First-principles data

Experiment gives unstrained Al5C3N (P63mc) a highest zone-centre phonon of 855 cm⁻¹ (powder, Raman backscattering).
Task: estimate the r²SCAN result for hexagonal Al5C3N in P63mc (-2% equibiaxial strain in (0001)) (remark: without LO-TO splitting).
Answer: highest phonon wavenumber at q = 0 (without LO–TO splitting) 896 cm⁻¹

Task: estimate the r²SCAN result for tetragonal silver cadmium zirconium sulfide (Ag2CdZrS4) in I-42m (remark: without LO-TO splitting).
Answer: highest phonon wavenumber at q = 0 (without LO–TO splitting) 362 cm⁻¹

Q: What does GGA-PBEsol give for trigonal ordered In0.5Ga1.5NAs in P3m1 (remark: without LO-TO splitting)?
A: The highest phonon wavenumber at q = 0 (without LO–TO splitting) is 580 cm⁻¹.

Q: What does r²SCAN give for monoclinic Cd3SbBr2Cl in Pm (remark: without LO-TO splitting)?
A: The highest phonon wavenumber at q = 0 (without LO–TO splitting) is 235 cm⁻¹.

Q: What does HSE06+D3(BJ) give for monoclinic ordered In0.5Ga0.5SeI in Cm (remark: without LO-TO splitting)?
A: The highest phonon wavenumber at q = 0 (without LO–TO splitting) is 268 cm⁻¹.

Task: estimate the GGA-PBEsol result for tetragonal LaMo2Si2C in P4/mmm (+1.6% strain applied along the [110] axis) (remark: without LO-TO splitting).
Answer: highest phonon wavenumber at q = 0 (without LO–TO splitting) 537 cm⁻¹

Task: estimate the rev-vdW-DF2 result for triclinic TlTeS in P1 (remark: without LO-TO splitting).
Answer: highest phonon wavenumber at q = 0 (without LO–TO splitting) 286 cm⁻¹

Task: estimate the PET-OMat-S (machine-learned potential) result for tetragonal intermetallic TiAuIn2 in P4/mmm (-3.6% strain applied along the [001] axis) (remark: without LO-TO splitting).
Answer: highest phonon wavenumber at q = 0 (without LO–TO splitting) 217 cm⁻¹